{"formula": "zirconium dioxide (ZrO₂)", "sg": "P4₂/nmc", "case": "rhodium-for-zirconium substitution", "xc": "DFT-r2SCAN", "remark": "the spin is unsure", "local magnetic moment on the Rh atom in charge state 0, within its PAW sphere [μ_B]": 0.72}
{"formula": "amorphous In-Ga-Zn oxide (In:Ga:Zn = 1:3:6)", "case": "Zn atom (with a share of the trapped electrons; neighbours O at 1.94, 2.02 and 2.49 Å; nearest metal Zn at 2.49 Å; 4.71 Å from the defect) at an O vacancy holding one H (charge -1; as H on metal; the missing O was bonded to 1 In and 2 Zn; nearest metals Zn at 1.8 Å, In at 2.1 Å, Zn at 2.8 Å, Zn at 2.8 Å and Zn at 3.0 Å)", "xc": "r2SCAN ΔSCF", "remark": "not checked against measurements; a learned potential made the glass; it may ionize in a larger cell; metals trap two of the electrons, and in HSE06 such forms are almost never as stable as charge +1; without the cell's charged background, about 0.2 eV higher per unit of positive charge", "Zn 2p core-level shift (CLS) from the mean Zn binding energy in the pristine film [eV]": -0.33}
{"formula": "breakdown of CCHCHC already adsorbed on iridium (111) into CHCHC* and adsorbed C", "xc": "RPBE//rev-vdW-DF2", "remark": "not checked against measurements", "reaction energy E_rxn, non-interacting separate adsorbates [eV]": 0.57}
{"formula": "Hf₀.₅Zr₀.₅O₂:(Y,Nb) in the polar Pca2₁ phase, on 12.5% and 12.5% of cation sites respectively", "case": "stress-free, Hf₁₂Zr₁₂Y₄Nb₄O₆₄ SQS supercell, one configuration", "xc": "DFT-HSE06", "remark": "not checked against measurements", "calculated band gap (counting any defect levels) [eV]": 4.7}
{"formula": "SiO₂ on Si₀.₇₅Ge₀.₂₅(001) pseudomorphic to Si", "case": "Si dangling bond (backed by two Si and one Ge, a centre of the Pb family) near the interface, 0.9 Å into the Si0.75Ge0.25 from interface 1, total charge 0, reaction: Si• + H2O → Si-OH + H", "xc": "DFT-r2SCAN", "remark": "one path at one site in one model; the released atom ends up bonded, not free; only H's modes are counted; not checked against measurements", "zero-point energy of the transition state minus that of the reactant state, with hydrogen [eV]": -0.201, "ZPE correction to the forward barrier (D) [eV]": -0.142, "ZPE(transition state) − ZPE(final state) for hydrogen [eV]": -0.107, "ΔE_ZPE,rev (D) [eV]": -0.075, "change in reaction energy due to zero-point energy, for hydrogen [eV]": -0.094, "ΔZPE of reaction for D [eV]": -0.067}
{"formula": "InGaZnO₄ in the amorphous state", "case": "O atom (neighbours Ga at 1.89 Å (which has 4 O), Zn at 1.95 Å (4 O), In at 2.30 Å (6 O), In at 2.50 Å (5 O); 3.98 Å from the defect) at an O vacancy (charge +2; the missing O was bonded to 3 In and 1 Zn; nearest metals In at 2.1 Å, Zn at 2.2 Å, In at 2.4 Å, In at 2.9 Å and Ga at 3.0 Å)", "xc": "DFT-r2SCAN", "remark": "such values missed their lab check; a learned potential made the glass", "electric quadrupole coupling constant C_Q of the O-17 nucleus [MHz]": 4.02, "asymmetry ηQ of the quadrupole coupling tensor": 0.51}
{"formula": "Si0.5Ge0.5(100)-(2×1), with one Cl on each dimer atom, after adsorbing 0.8 O per nm²", "case": "removal of one surface atom as SiCl(g), 1.23 nm² cell", "xc": "RPBE//r2SCAN+rVV10", "remark": "not checked against measurements; a rebuilt layer, which a real surface needn't reach; an upper bound; one random arrangement of the alloy", "removal energy at the easiest site found, with any ligands taken from the surface [eV]": 4.32}
{"formula": "a-SiO₂ (4.1 OH/nm²)", "case": "(cyclopentadienyl)tris(dimethylamido)hafnium adsorbed on a full inhibitor layer of pivalic acid (bound by tBuCOOH + OH* → C5H9O2* + H2O; 2.8 per nm²), slab cell with a surface area of 1.45 nm²", "xc": "ωB97M-V//r2SCAN+rVV10", "remark": "not checked against measurements; one patch of a glass that a learned potential made; the slab has a lower form", "energy change on adsorption of the intact molecule (negative if bound) [eV]": -1.07}
{"formula": "gaseous WCl5(NCMe)", "case": "name: (acetonitrile)pentachlorotungsten", "xc": "ωB97M-V without VV10//ωB97X-D3(BJ)", "total dipole moment [D]": 8.56}
{"formula": "DMAC (AlMe2Cl) on bare TaC(100)", "case": "non-dissociative adsorption, θ = 0.78 nm⁻²", "xc": "vdW-DF2", "remark": "the same calculation in r2SCAN+rVV10 missed its lab check; counts from the monomer, though the vapour can be largely dimers", "adsorbate binding energy Eb (more negative = stronger binding) [eV]": -1.38}
{"formula": "amorphous Ga-Zn oxide (Ga:Zn = 2:1)", "case": "O atom (bonded to 2 Ga and 1 Zn; 3.42 Å from the defect) at an O vacancy holding one H (charge -1; as H on metal; the missing O was bonded to 2 Ga and 1 Zn; nearest metals Ga at 1.4 Å, Zn at 1.5 Å, Ga at 2.1 Å, Zn at 3.1 Å and Ga at 3.3 Å)", "xc": "HSE06 on r2SCAN geometries", "remark": "such values missed their lab check; a learned potential made the glass; metals trap two of the electrons, and in HSE06 such forms are almost never as stable as charge +1", "electric quadrupole coupling constant C_Q of the O-17 nucleus [MHz]": 5.67}
{"formula": "V₄P₃", "sg": "Cmcm", "xc": "rev-vdW-DF2", "remark": "not checked against measurements", "harmonic formation enthalpy at 298 K relative to solid V and black P [eV atom⁻¹]": -0.866}
{"formula": "In-Ga-O in the amorphous phase (In:Ga at. ratio 2:1)", "case": "O atom (bonded to 3 In and 1 Ga; 3.01 Å from the defect) at an O vacancy holding one H (charge +1; as H on metal; the missing O was bonded to 2 In and 1 Ga; nearest metals In at 2.0 Å, In at 2.1 Å, Ga at 2.8 Å, In at 3.1 Å and Ga at 3.2 Å)", "xc": "DFT-r2SCAN", "remark": "such values missed their lab check; a learned potential made the glass; includes a lasting rearrangement of the glass; the sign means little, as η is near 1", "electric quadrupole coupling constant C_Q of the O-17 nucleus [MHz]": 1.76, "asymmetry ηQ of the quadrupole coupling tensor": 0.98}
{"formula": "rutile titanium dioxide", "sg": "P4₂/mnm", "case": "iron-for-titanium substitution, charge +1, spin 3/2, about C2v symmetry, nucleus: O with 3 Ti at 1.93 to 1.98 Å, 3.49 Å from the atom with the most spin, mean of 2 alike", "xc": "r2SCAN on HSE06 geometries", "remark": "this charge is never the stable one; the ground state is unsure; in a test radical the isotropic part was over 25% off the all-electron value", "isotropic part of the ¹⁷O hyperfine tensor [MHz]": -0.76, "¹⁷O axial hyperfine parameter b with A∥ = a + 2b [MHz]": -0.43}
{"formula": "β-Si3N4(0001) with 6.0 NH2 and 6.0 NH per nm²", "case": "reaction N-SiH2Cl* + NH2 → N-SiHCl* + NH3 (hydrogen abstraction by a radical; following N-H* + SiH2Cl2 → N-SiH2Cl* + HCl; the grafted Si is bonded to one NH of the surface), 1.50 nm² cell", "xc": "HSE06-D3(BJ)//r2SCAN+rVV10", "lowest unoccupied orbital energy of the slab on the vacuum scale after the step, once any gaseous product has left [eV]": -2.55}
{"formula": "β-gallium(III) oxide", "sg": "C2/m", "case": "manganese-for-gallium substitution, 6-fold O-coordinated Ga site, mean distance 2.00 Å, total magnetic moment 4 μB for q = 0 and 5 μB for q = -1", "xc": "DD-r2SCAN", "remark": "the host also self-traps holes; from an extrapolated curve; such barriers missed their lab check, and real ones can be far lower", "Eb,p (classical, CC diagram, q = -1 before capture) [eV]": 1.02}
{"formula": "bare W(110)", "case": "MoOCl4 adsorbed on a full inhibitor layer of (dimethylamino)trimethylsilane (bound by SiMe3(NMe2) → SiC5H14N* + ½ H2; 2.0 per nm²), less one molecule per cell,, 1.48 nm² cell", "xc": "transition-state theory on optB88-vdW//r2SCAN+rVV10", "remark": "not checked against measurements; with estimated vibrations", "activation energy for molecular desorption from the Arrhenius equation at 400 °C [eV]": 5.26, "250 °C rate constant for desorption as the intact molecule, as log10(k/s⁻¹)": -32.7, "400 °C rate constant for desorption as the intact molecule, as log10(k/s⁻¹)": -21.4, "550 °C rate constant for desorption as the intact molecule, as log10(k/s⁻¹)": -14.2}
{"formula": "gas-phase reaction FeCl2 → FeCl + Cl", "xc": "a collision-limit estimate on r2SCAN-D4//PBE0-D3(BJ)", "remark": "not checked against measurements; a ground state's spin is unsure", "log10 of an upper bound on the high-pressure rate constant in s⁻¹ at 200 °C": -35.6, "log10 of an upper bound on the high-pressure rate constant in s⁻¹ at 300 °C": -26.5, "log10 of an upper bound on the high-pressure rate constant in s⁻¹ at 400 °C": -20.1}
{"formula": "molybdenum disilicide (MoSi₂)", "sg": "I4/mmm", "case": "B randomly substituted for Si, 18% of Si sites, equivalent to 12.2 per 100 total lattice sites, no thermal vibrations, isotropic average", "xc": "LDA + Kubo-Greenwood on PBEsol geometries", "remark": "not checked against measurements; the host has few or slow carriers, so it may be off severalfold", "ρ_res [micro-ohm cm]": 69.9, "specific residual resistivity of the defects ρ0/c [μΩ cm per % of sites]": 5.7}
{"formula": "abstraction MoF₆(g) + SiH₃(g) → MoF₅(g) + SiH₃F(g)", "xc": "ωB97X-D3(BJ)", "Hirshfeld charge of Mo in the first product [e]": 1.08, "Si–F internuclear separation for the new bond in the second-listed product [angstrom]": 1.61, "second-product Mayer bond order for the newly created Si–F bond": 1.06, "Hirshfeld charge on Si in the second product [e]": 0.43}
{"formula": "gas-phase dissociative electron attachment e⁻ + Pt(MeCp)Me → PtMe⁻ + MeCp", "xc": "r2SCAN-D4//ωB97X-D3(BJ)", "remark": "not checked against measurements; a ground state's spin is unsure", "thermochemical onset at 0 K [eV]": 0.96}
{"formula": "Ni(111) with adsorbed CH₃CCHC", "xc": "rev-vdW-DF2", "adsorbate net charge from Bader charge analysis [e]": -0.65, "adsorbate-induced work function change, one adsorbate per 0.85 nm² [eV]": -0.70, "highest harmonic vibrational frequency of the adsorbate [1/cm]": 2977}
{"formula": "orthorhombic antipolar Hf₀.₅Zr₀.₅O₂ (space group No. 61, Pbca) containing titanium on 6.25% of its cation sites", "case": "epitaxial constraint: polar phase (001), biaxial strain -1%, orientation of lowest energy for this phase, 1 SQS, Hf₁₅Zr₁₅Ti₂O₆₄", "xc": "r2SCAN+rVV10", "remark": "not checked against measurements", "short lattice constant of the pseudocubic cell [angstrom]": 4.968, "length of the middle pseudocubic axis [angstrom]": 5.070, "maximum pseudocubic lattice parameter [angstrom]": 5.190}
{"formula": "m-hafnia", "case": "copper-for-hafnium substitution", "xc": "r2SCAN with HSE06 band edges", "remark": "less sure for a partly filled d or f shell; the host's gap may be too narrow; this method missed its lab check", "(+2/+1) double donor level above the valence band [eV]": 0.59, "(+2/+1) double donor level below the conduction band [eV]": 5.10, "(+1/-1) transition level above the valence band [eV]": 0.78, "(+1/-1) transition level below the conduction band [eV]": 4.90, "(-1/-2) double acceptor level above the valence band [eV]": 1.91, "(-1/-2) double acceptor level below the conduction band [eV]": 3.78}
{"formula": "Li₂Ga", "sg": "Cmcm", "case": "with b the longest axis and c the shortest", "experimental value": "a = 4.562, b = 9.542, c = 4.364 Å (diffraction, on the paper's own axes)", "xc": "DFT-r2SCAN", "unit cell dimension a [angstrom]": 4.505, "b lattice parameter [angstrom]": 9.429, "c-axis lattice parameter [angstrom]": 4.314}
{"formula": "Si_C defect near the polar-face SiO₂/4H-SiC interface", "case": "C-terminated (0001̄) 4H-SiC/SiO₂ interface 2, site 3.0 Å from it on the 4H-SiC side, bonded to 4 Si", "xc": "TASK", "remark": "one site in one model; the same calculation in HSE06 missed its lab check", "effective Hubbard correlation energy U of the defect at charge 0 [eV]": 2.78, "effective Hubbard correlation energy U of the defect at charge -1 [eV]": -0.21}
{"formula": "scandium monosilicide (ScSi)", "sg": "Cmcm", "case": "(130)-oriented surface, outer planes as cut: Sc/Sc/Si/Si at depths of 0.0/0.4/0.8/2.1 Å, axes: 4.0 × 9.9 × 3.7 Å", "xc": "optB88-vdW//rev-vdW-DF2", "remark": "not checked against measurements", "γ_surf (at mid-range chemical potentials) [J m-2]": 2.0}
{"formula": "freestanding Hf₀.₅Zr₀.₅O₂ membrane with (011) faces and 8 cation layers, derived from the monoclinic P21/c polymorph", "case": "Hf and Zr alternating from plane to plane, clean and uncapped", "xc": "r2SCAN+rVV10", "remark": "not checked against measurements", "distance between cation planes 1 and 2, counting inward from the surface (average of top and bottom faces) [angstrom]": 1.269, "distance between cation planes 2 and 3, counting inward from the surface (average of top and bottom faces) [angstrom]": 2.273, "distance between cation planes 3 and 4, counting inward from the surface (average of top and bottom faces) [angstrom]": 1.484, "distance between cation planes 4 and 5, counting inward from the surface (average of top and bottom faces) [angstrom]": 2.180}
{"formula": "gaseous GeH2(NHMe2)⁻", "case": "doublet, in loosely held pieces, anion of: (dimethylamine)dihydridogermanium", "xc": "ωB97X-D3(BJ)", "q_Hirshfeld(Ge) [e]": -0.54, "Hirshfeld spin population ρ_spin(Ge)": 0.90}
{"formula": "clean Mo(110)", "case": "tetrakis(ethylmethylamido)hafnium adsorbed, slab cell with a surface area of 1.12 nm²", "xc": "optB88-vdW//r2SCAN+rVV10", "remark": "not checked against measurements; crowded by its periodic images", "energy change on adsorption of the intact molecule (negative if bound) [eV]": -3.23}
{"formula": "[Fe(C₇H₆N₂)(OH)(H₂O)₄]²⁺(aq)", "case": "octahedral, sextet, ligand bound by 1 ring N, protonated at ring N; ligand, in any protonation state: benzimidazole", "xc": "B3LYP-D4/C-PCM with 12 explicit outer waters", "average Fe–N(ring) bond length [angstrom]": 2.111, "mean Fe–OH bond distance [angstrom]": 1.883, "mean iron–oxygen distance for inner-sphere water ligands [angstrom]": 2.099, "number of H-bonds donated by the solute to the outer waters": 9, "number of hydrogen bonds accepted from outer-sphere water molecules": 2}
{"formula": "zincblende gallium arsenide", "sg": "F4̄3m", "case": "cobalt-for-gallium substitution, q = -1, S = 3/2, without phonon–carrier scattering, n_def = 1×10²⁰ cm⁻³", "xc": "r2SCAN + T-matrix and Boltzmann transport", "remark": "this method missed its lab check on dopants that give free carriers; the defect's scattering is probably a little low; leaves out scattering by the defect's spin or reorientation; the change in the bonds probably reaches beyond the atoms calculated", "suppression of the phonon thermal conductivity at room temperature [%]": 11, "increase in thermal resistivity at room temperature [m K/kW]": 2.9}